- rhombohedral Hf1 P2 S6 (R3): r²SCAN+rVV10 magnetic moment per atom 0.00 μB/atom
- tetragonal Ba3 O12 Sc2 Te2 (P-4m2): r2SCAN G 90 GPa, Young's modulus of elasticity 224 GPa
- α-ZnP2 (P43212): r2SCAN density 3.59 g/cm³, energy above the lowest-energy combination of other phases -122 meV per atom, cohesive energy (E_coh) 3.08 eV atom⁻¹ [experiment: density = 3.51 g/cm³ (tetragonal)]
- hexagonal In1 Ni1 Tb1 (P-62m): r2SCAN (remark: 4f moments left out) magnetic moment per atom 0.00 μB/atom
- orthorhombic Au2 Pd1 Zr1 (Pmmn), (010)-oriented surface: r2SCAN surface energy σ 1.44 J/m²
- monoclinic lanthanum tantalate (C2/c): G₀W₀@r²SCAN smallest direct quasiparticle gap from G0W0 on top of r2SCAN 6.40 eV, minimum direct gap minus fundamental gap from G0W0 on top of r2SCAN 0.16 eV
- FeIr2Zn2 (I4/mmm): r2SCAN density 14.06 g/cm³, energy above the lowest-energy combination of other phases 31 meV per atom, cohesive energy (E_coh) 4.60 eV atom⁻¹, total density of states (TDOS) at E_F 0.21 per eV per atom
- orthorhombic B2 Ge1 Nb2 (Pmmn): r2SCAN V/N 12.1 Å^3/atom
- InSiS (R-3m): optB86b-vdW density 3.94 g/cm³, energy above the lowest-energy combination of other phases 41 meV per atom
- BaTiN2 (Cmce): r²SCAN+rVV10 V/N 17.6 Å^3/atom
- tetragonal Ge2 Ir2 Os1 Ti2 (I-42d): r2SCAN electronic dielectric permittivity ε_el (r2SCAN meta-GGA) 25.40
- Ti13P2S27 (P3), no spin: HSE06+D3 density 3.44 g/cm³
- rhombohedral K1 P4 Pa3 (R-3m): r2SCAN magnetic moment per atom 0.00 μB/atom
- tetragonal Br4 I1 Pb2 Rb1 (I4/mcm): HSE06 calculated E_g 3.27 eV [experiment: Br4 I1 Pb2 Rb1 (alloy, tetragonal layered, RbPb2Br5 type, I4/mcm): optical gap = 2.94 eV (optical absorption spectroscopy)]
- cubic Hf1 Ir2 Y1 (Fm-3m): r2SCAN density 14.55 g/cm³, energy above the lowest-energy combination of other phases 103 meV per atom, cohesive energy (E_coh) 7.04 eV atom⁻¹, total density of states (TDOS) at E_F 0.69 per eV per atom
- Mg10In2O13 (P-1): r2SCAN calculated E_g 4.05 eV